Q: What does r2SCANh give for 1T-PtS2 (P-3m1) (remark: the highest of several in any direction)?
A: The longitudinal-optical (LO) phonon frequency at the Brillouin zone center is 340 1/cm.

Q: What does r2SCAN+rVV10 give for awaruite (FeNi3)?
A: The site-resolved spin magnetic moment of Fe is 3.18 μB and the site-resolved spin magnetic moment of Ni is 0.81 μB.
Experiment gives it an ordered moment of 3.1 μB (single crystal, for Fe, 300 K, atomically ordered, neutron scattering) and an ordered moment of 0.62 μB (Cu3Au type, for Ni, ordered state).

Task: estimate the HSE06+D3 result for Rh2O3 (R-3c, No. 167).
Answer: cell volume per atom 10 A^3/atom

Task: estimate the PBEsol result for CdI2-type SnSe2.
Answer: unit-cell edge length a 3.817 Å and c-axis lattice parameter 6.159 Å
Measurements on it find a = 3.811 Å (CdI2 type (C6)).

Task: estimate the vdW-DF2 result for wolframite-type MnWO4.
Answer: elastic constant C33 241 GPa, elastic constant C44 55.6 GPa and elastic constant C66 25.2 GPa

Task: estimate the PBEsol result for P-phase NaNbO3.
Answer: cell volume per atom 12 A^3/atom
In the lab, it shows a volume of 11.92 Å³/atom (diffraction).

Task: estimate the LDA result for Na2MnGe2Se6 (I4/mcm, No. 140).
Answer: calculated smallest direct band-gap energy E_g,dir 0.76 eV

Q: What does r2SCAN+D4 give for spinel MnCr2S4 (Fd-3m, No. 227)?
A: The cell volume per atom is 18 A^3/atom.
Experimentally, it has a volume of 18.45 Å³/atom (diffraction).

Q: What does vdW-DF2 give for LuCoC2 (Amm2, No. 38)?
A: The site-resolved spin magnetic moment of Co is 0.00 μB.

Q: What does PBEsol give for empressite (AgTe)?
A: The cell volume per atom is 25 A^3/atom.
In experiments on it, the volume is 25.74 Å³/atom (diffraction).

Q: What does r2SCAN+D4 give for α-SrTa2O6?
A: The cell volume per atom is 13 A^3/atom.
In the lab, SrTa2O6 (Pnma) shows a volume of 13.12 Å³/atom (diffraction).

Q: What does HSEsol give for hardystonite (Ca2ZnSi2O7)?
A: The calculated band gap is 5.9 eV.